Simulation summary

Cd2SeS (P3m1) by HSE06 => calculated band gap 1.73 eV
double perovskite Ca2FeOsO6 (P2_1/c, monoclinic), (010) slab, 11.0 Å film by HISS (remark: doubtful: the run may have ended in a false, metastable or unconverged electronic or spin state) => calculated band gap 1.90 eV; vs experimental value: bulk Ca2FeOsO6 (P21/c): band gap 1.2 eV
tetragonal SrCaGe (P4/nmm, tetragonal) by HSE06 => calculated band gap 0.88 eV
rhombohedral Ta2Nb4Al7 (R-3m, rhombohedral) by MVS => calculated band gap 0.00 eV